Computed values

TmCuO3 (P63/mmc, No. 194)
functional: DFT-r2SCAN
formation energy: -2.29 eV per atom

HfCo3B2 (P6/mmm), compare: mixture
functional: DFT (LDA)
volume in LDA: 9.68 Å³ per atom
formation energy in LDA: -0.686 eV per atom
experiment: volume 10.27 Å³/atom (diffraction)

ScHfTi (P63/mmc, No. 194)
functional: DFT-PBEsol
net magnetic moment: 0.00 μB per atom

Hg3(AsO4)Br (P213, No. 198)
functional: G0W0@HSE06
least direct gap by G0W0 from HSE06: 3.78 eV
excess of the least direct gap over the band gap by G0W0 from HSE06: 0.08 eV

Na2PbSnO4 (P2/c, No. 13)
functional: DFT-r2SCAN
net magnetic moment: 0.00 μB per atom

Zr2N2Te (P63/mmc, No. 194)
functional: r2SCAN+rVV10
net magnetic moment: 0.00 μB per atom

Ag2MgF8 (C2/m, No. 12)
functional: DFT-r2SCAN
formation energy: -1.88 eV per atom

Lu2Mn3Fe (C2/m, No. 12)
functional: DFT-PBE
net magnetic moment: 0.53 μB per atom

CaTeO3 (P21, No. 4)
functional: DFT-r2SCAN
electronic permittivity by r2SCAN: 3.28

K2MgCrF6 (Cmmm, No. 65)
functional: r2SCAN+U
calculated band gap: 2.11 eV

CdB2S4 (I-4)
functional: DFT-PBE
formation energy: -0.43 eV per atom

TaNbS2Br2 (Cm, No. 8)
functional: optB86b-vdW
volume: 22.1 Å³ per atom